DFT results

Formula	Space group	System	Functional	Remark	Result	measured
MgBeTe2 (magnesium beryllium telluride)	#33	-	an optimally tuned hybrid (PBE-based, with a spin-orbit correction)	-	offset of the lowest direct gap above the band gap, calculated with the optimally tuned hybrid 0.00 eV	-
Tb-Mg-In compound TbMgIn	#189	-	Meep, on r2SCAN	-	wire-grid polarisation extinction ratio for 193 nm light 9.9 dB; 193 nm transmittance as a wire-grid polarizer 27 %	-
Nb5N6 (niobium nitride)	#193	-	r²SCAN	-	intrinsic (phonon-limited) resistivity along the easy transport direction at 300 K 142.91 uOhm cm	-
MgTi2O5	C2/c	-	Boltzmann equation in r2SCAN+U	-	wave-like tunneling fraction of the lattice thermal conductivity at 600 K from the Boltzmann transport equation with r2SCAN+U 26.20 %; ratio of κ_ph along the most conductive direction to that along the least conductive (600 K, Boltzmann equation, r²SCAN+U) 1.20; κ_lat along the lowest-conductivity axis (T = 600 K, BTE, r²SCAN+U) 3.91 W/(m·K); r2SCAN+U BTE mode-averaged phonon linewidth normalized by frequency at 600 K 5.21 %; r2SCAN+U direction-averaged lattice thermal conductivity κ_L at 600 K 4.21 W/(m·K)	-
RbPrTe4	P4/nbm	-	HSE06	-	a-axis lattice thermal conductivity at 300 K (BTE, HSE06) 1.28 W/(m·K); lattice thermal conductivity κ_b at 300 K from HSE06 BTE calculations 1.28 W/(m·K); c-axis lattice thermal conductivity at 300 K from the Boltzmann transport equation with HSE06 0.41 W/(m·K); phonon mean free path at 50% cumulative lattice thermal conductivity at 300 K (BTE, HSE06) 17.7 nm; directionally averaged lattice thermal conductivity κ_L of the isotopically pure crystal at 300 K from the HSE06 phonon BTE 0.99 W/(m·K); fraction of the scattering of heat-carrying phonons arising from four-phonon (4ph) processes in an HSE06 Boltzmann transport calculation at 300 K 8.8 %	-
GdCuS2 (gadolinium copper sulfide)	#14	-	HSE06	-	calculated lowest direct bandgap 2.19 eV; calculated band gap including spin-orbit coupling 2.19 eV	-
GeSiS4	#82	-	r²SCAN	-	κ_L along a at 300 K (BTE, r2SCAN) 8.42 W/(m·K); b-axis κ_l at T = 300 K obtained by solving the BTE with the r²SCAN functional 8.42 W/(m·K); r2SCAN BTE lattice thermal conductivity along c at 300 K 11.35 W/(m·K); Λ_50 at 300 K (phonon BTE, r2SCAN) 50.9 nm; direction-averaged phonon thermal conductivity of the isotopically pure crystal at 300 K from the Boltzmann transport equation with r2SCAN 9.61 W/(m·K); Γ_4ph/Γ_total of heat-carrying phonons at 300 K (r2SCAN, BTE) 10.0 %	-
SnS	Pnma	temperature: 300	HSE06+D3	-	c-axis lattice thermal conductivity at 300 K from the Boltzmann transport equation with HSE06 2.15 W/(m·K)	thermal conductivity 2.42 W/(m K) (single crystal, 300 K, light flash and DSC)
Ti2ON	R-3m	-	r²SCAN	-	transport spin polarisation P_t (negative for minority spin) 0.00 %; lowest Drude plasma frequency in any crystal direction 2.61 eV; largest principal plasma frequency 7.14 eV; resistivity scaling figure of merit ρ_0 × λ 8.2 10⁻¹⁶ Ω m²; best-axis ρλ product 5.9 10⁻¹⁶ Ω m²; product of bulk resistivity and mean free path along the least favourable axis 38.5 10⁻¹⁶ Ω m²	-
SiNCl	Pca21	-	r²SCAN	without LO-TO splitting	highest optical phonon frequency at Γ 998 1/cm	-
CuZnGaSe3	Cm	-	Meep, on r2SCAN+rVV10 with the gap of HSE06	-	wire-grid polarisation extinction ratio for 365 nm light 11.2 dB; 365 nm transmittance as a wire-grid polarizer 79 %	-
half-Heusler NiZnSb	-	(111) face, no spin	PBEsol	-	specific surface energy 1.02 J/m2	-
NaSi2N3	#36	-	HSE06, of the electrons alone, at long wavelengths	-	index of refraction 1.957; birefringence magnitude 0.066	-
In4Te2Se3	#12	-	r2SCAN+rVV10	-	formation enthalpy -0.53 eV per atom	-
thortveitite-type dizinc pyrophosphate	-	-	r²SCAN	-	electronic contribution to the dielectric constant from r2SCAN 3.04	-
GaAlO3 (gallium aluminum oxide)	#155	-	r²SCAN	-	formation enthalpy -2.68 eV per atom	-
(CH7N4)2(C3H2N8)	#4	-	an optimally tuned hybrid (PBE-based)	-	offset of the lowest direct gap above the band gap, calculated with the optimally tuned hybrid 0.11 eV; optimally tuned α_SR 38.2 %; ⟨r²⟩ − ⟨r⟩² of the Wannier function used for tuning 2.66 Å²	-
Rb-In-Bi compound Rb3InBi2	#72	-	r²SCAN	-	shear modulus G 6 GPa; E-modulus 15 GPa	-
Y-Pd-Al compound Y2Pd2Al	#71	-	r²SCAN	-	shear modulus G 33 GPa; E-modulus 89 GPa	-
Cd2ZnTe3 (cadmium zinc telluride)	#44	(010) face	r2SCAN+rVV10	-	specific surface energy 0.38 J/m2	-
Ba4SnSb	I41/amd	-	r2SCAN, from the optical spectrum	-	ω_p,intra 1.86 eV	-
Ag2MoO4	Fd-3m	(311) surface	r2SCAN+rVV10	may be polar	specific surface energy 0.67 J/m2	-
Bi4In2S9 (bismuth indium sulfide)	#165	-	HSE06+D3	-	calculated lowest direct bandgap 1.24 eV; ρ 6.09 g/cc; energy relative to competing phases 85 meV per atom	-
Ag2In2Te3Se	#5	-	HSE06	-	calculated E_g 0.92 eV	-